Simulation summary

compound; space group; case; method; calculated band-gap energy [eV]; experiment
rhombohedral magnesium telluride; R-3m, #166; (0001) plane strained biaxially by +0.5%; DD-r2SCANH; 3.32; unstrained MgTe (F-43m): band gap = 3.6 eV
FeNiP; P-62m; +1.8% shear strain between [11-20] and [0001]; DFT-PBEsol; 0.00; -